Calculated properties

Formula, Symmetry, observed, Method, Volume [Å³ per atom]
SrZn2N2, P-3m1, -, r²SCAN, 13.5
InGaAlSb3, #44, -, GGA-PBEsol, 30.8
Bi4Sb2STe8, #12, -, rVV10, 34.4
Ti2TaVGe4Si4, #21, -, GGA-PBEsol, 14.4
ordered FeGe0.5Si0.5, #31, -, MACE-MPA-0 (machine-learned potential), 12.6
Al4As3P, P-43m, -, GFN1-xTB (tight binding), 21.5
Ru, #63, Ru (P63/mmc): volume 13.55 Å³/atom (diffraction), PET-MAD-S 1.6 (machine-learned potential), 13.5
Sn2Ge2AsS2Cl, #6, -, LDA, 22.2
D03 Fe3Co, Fm-3m, -, GGA-PBE, 11.5
GeSi2N4, #6, -, GGA-PBEsol, 11.1
K3Pb, #221, -, GGA-PBEsol, 44.5
Al3As2Sb, #119, -, GGA-PBE, 26.0
Li2VWO4, #2, -, GGA-PBEsol, 8.6
ordered Mg0.5Cd0.5TiO3, #146, -, MACE-MPA-0 (machine-learned potential), 11.3
LaNiSi, #109, -, GGA-PBE, 20.5
LaYScTl9, #156, -, GGA-PBEsol, 25.8